Simulation summary

Q: What does optB88-vdW give for Ge2ZrTiO6 (R3m) (+1.2% uniaxial strain along [0001])?
A: The energy relative to the unstrained cell is 0.669 meV/atom and the uniaxial stress, positive in tension is 1.331 GPa.

Task: estimate the LDA result for PbGeO3 (Pm-3m).
Answer: longitudinal speed of sound in a polycrystal 6.056 km/s, transverse speed of sound in a polycrystal 3.528 km/s and elastic Debye temperature 523.2 K

When SnO2 (P42/mnm) is measured, the volume is 11.91 Å³/atom (diffraction).
Task: estimate the rigid-ion Morse (force field) result for cubic stannic oxide (Pa-3).
Answer: volume 11.1 Å³/atom

Q: What does GGA-PBEsol give for a two-dimensional structure of Mo<sub>2</sub>SSe<sub>3</sub> (uniaxial strain of +3% parallel to the shortest primitive vector, no Poisson relaxation)?
A: The mean distance to the nearest neighbour is 2.454 Å, the height between the outermost atoms is 3.345 Å, the shortest distance from S to its first shell of neighbours is 2.386 Å and the longest distance from S to its first shell of neighbours is 2.413 Å.

In the lab, CuI (P63mc) shows a volume of 28.51 Å³/atom (diffraction).
Task: estimate the LDA result for wurtzite cuprous iodide.
Answer: volume 25.6 Å³/atom

Q: What does SevenNet-0 (machine-learned potential) give for HfZrO<sub>4</sub> (HZO) (I4<sub>1</sub>/amd)?
A: The formation energy is -3.41 eV/atom.

Q: What does r²SCAN give for Mg<sub>2</sub>Zn<sub>2</sub>S<sub>3</sub>Se (P1) (Cm ordering, 50% unlike pairs)?
A: The lattice constant a is 3.953 Å, the lattice constant b is 6.849 Å, the lattice constant c is 6.848 Å, the density is 3.368 g/cm³ and the mean distance to the nearest neighbour is 2.375 Å.

Q: What does GGA-PBEsol give for a two-dimensional structure of SnPtS<sub>4</sub> (+1% in-plane biaxial strain)?
A: The energy relative to the unstrained cell is 2.358 meV/atom and the mean in-plane stress, positive in tension is 0.982 N/m.

Q: What does SevenNet-l3i5 (machine-learned potential) give for ScAlSi2O7 (C2) (+0.75% biaxial strain in the (100) plane)?
A: The volume is 10.8 Å³/atom.

Q: What does GGA-PBE give for SrEuAl<sub>8</sub> (Cmmm)?
A: The magnetic moment is 0.69 μB/atom.

Task: estimate the GGA-PBEsol result for LaYAl2O6 (I-42m) (-3% uniaxial strain along [001]).
Answer: lattice constant a 5.314 Å, lattice constant c 7.319 Å, density 6.070 g/cm³, mean distance to the nearest neighbour 1.974 Å, shortest distance from Al to its first shell of neighbours 1.830 Å and longest distance from Al to its first shell of neighbours 1.915 Å

Q: What does GGA-PBEsol give for vacancy-ordered double perovskite rubidium hexabromostannate (Fm-3m) (biaxially strained by -0.75% in the (001) plane)?
A: The electron effective mass is 0.29 m_e.

Q: What does r²SCAN give for In<sub>4</sub>Ga<sub>3</sub>As<sub>3</sub>Sb<sub>4</sub> (Cm) (at p = 3 GPa)?
A: The longest distance from In to its first shell of neighbours is 2.784 Å and the change in volume is -4.953 %.

Task: estimate the GGA-PBEsol result for PdCoO<sub>2</sub> delafossite (remark: doubtful).
Answer: density of states within about 0.2 eV of the Fermi level 0.177 states/eV per atom

Q: What does LDA give for Ta<sub>2</sub>SSe<sub>3</sub> (R3m) (remark: doubtful: it includes the strain energy of another functional's geometry)?
A: The formation energy is -0.93 eV/atom.

Task: estimate the r²SCAN result for Ge2Si3 (Imm2).
Answer: volume 21.1 Å³/atom

Task: estimate the GGA-PBEsol result for ZrNbC<sub>2</sub> (P4/mmm).
Answer: calculated band gap 0.00 eV

Q: What does Stillinger-Weber (force field) give for Cd<sub>3</sub>Hg<sub>2</sub>Te<sub>5</sub> (R3m) (at p = 1.5 GPa)?
A: The volume is 32.8 Å³/atom.

Q: What does GGA-PBE give for a sheet of BiInSe2Te?
A: The mean distance to the nearest neighbour is 2.873 Å, the height between the outermost atoms is 7.015 Å, the lattice constant a is 4.191 Å and the mean distance from the In site to its 6 nearest neighbours is 2.941 Å.

Task: estimate the EAM (force field) result for Ag (Fm-3m).
Answer: energy relative to the P63/mmc structure -0.74 meV/atom

Task: estimate the GGA-PBEsol result for Hf3SnO8 (Pmm2) (+1% uniaxial strain along [100]).
Answer: calculated band gap 2.45 eV

Task: estimate the GGA-PBEsol result for AuGaAl (F-43m) (biaxially strained by +3% in the (001) plane).
Answer: density of states within about 0.2 eV of the Fermi level 0.302 states/eV per atom, mean Fermi velocity 10.65 10⁵ m/s, energy relative to the unstrained cell 9.730 meV/atom and mean in-plane stress, positive in tension 2.993 GPa

Task: estimate the PBE+D3(BJ) result for 3R-MoSSe (under uniaxial strain of +1% in the [11-20] direction).
Answer: energy relative to the unstrained cell 1.003 meV/atom and uniaxial stress, positive in tension 1.852 GPa

Task: estimate the LDA+U result for CrAlO<sub>2</sub>Cl<sub>2</sub> (Pmm2) (+3% uniaxial deformation along [010], cell otherwise fixed).
Answer: magnetic moment 0.50 μB/atom

Q: What does rev-vdW-DF2 give for MgSnF4 (Pmn21) (remark: doubtful)?
A: The electron effective mass is 1.84 m_e.

Q: What does GGA-PBEsol give for MoSi2-type Zr2Pd (I4/mmm)?
A: The density of states within about 0.2 eV of the Fermi level is 0.674 states/eV per atom, the mean Fermi velocity is 4.258 10⁵ m/s, the shear modulus (Hill average) is 52.10 GPa, the Young's modulus (Hill average) is 138.5 GPa, the elastic constant C11 is 210.3 GPa and the elastic constant C12 is 98.78 GPa.

Q: What does revPBE+D3(BJ) give for In<sub>3</sub>Al<sub>3</sub>N<sub>2</sub>As<sub>4</sub> (P3m1)?
A: The density of states within about 0.4 eV of the Fermi level is 0.117 states/eV per atom.

Task: estimate the GGA-PBE result for Al<sub>2</sub>PAs (P3m1) (+3.6% shear, axes [1-100] and [0001]) (remark: doubtful).
Answer: electron effective mass 0.32 m_e

In experiments on Ti2O3 (hexagonal, R-3c), the density is 4.6 g/cm³ (theoretical density).
Q: What does GGA-PBE give for Ti2O3 (R-3m)?
A: The lattice constant a is 6.207 Å, the lattice constant c is 10.57 Å, the density is 2.029 g/cm³, the mean distance to the nearest neighbour is 1.821 Å, the shortest distance from Ti to its first shell of neighbours is 1.821 Å and the longest distance from Ti to its first shell of neighbours is 1.821 Å.

Task: estimate the SevenNet-l3i5 (machine-learned potential) result for Zr<sub>2</sub>CN (R-3m).
Answer: lowest optical phonon at the zone centre (negative if imaginary) 140.8 cm⁻¹

Q: What does rev-vdW-DF2 give for rocksalt indium(III) nitride (Fm-3m)?
A: The density of states within about 0.2 eV of the Fermi level is 0.108 states/eV per atom.

Task: estimate the MACE-MPA-0 (machine-learned potential) result for LiNa<sub>7</sub>O<sub>4</sub> (C2/m).
Answer: lowest optical phonon at the zone centre (negative if imaginary) -115.3 cm⁻¹